Computed values

Calculations on Ba2MnTaO6 (P4/mmm) with DFT (PBE) yield a cell volume per atom of 13.7 Å³/atom.
Calculations on ordered ZrS$_{0.5}$Se$_{1.5}$ (P3m1) with rev-vdW-DF2 yield a cell volume per atom of 24.6 Å³/atom.
Calculations on Ba$_{3}$ZrTi$_{2}$O$_{9}$ (Amm2) with r2SCAN+D3(BJ)-ATM yield a cell volume per atom of 13.4 Å³/atom.
With DFT (PBEsol), we obtain for tin dioxide (SnO$_{2}$) (P6$_{3}$/mmc) a cell volume per atom of 28.6 Å³/atom. Experiment gives SnO2 (P42/mnm) a volume of 11.92 Å³/atom (diffraction).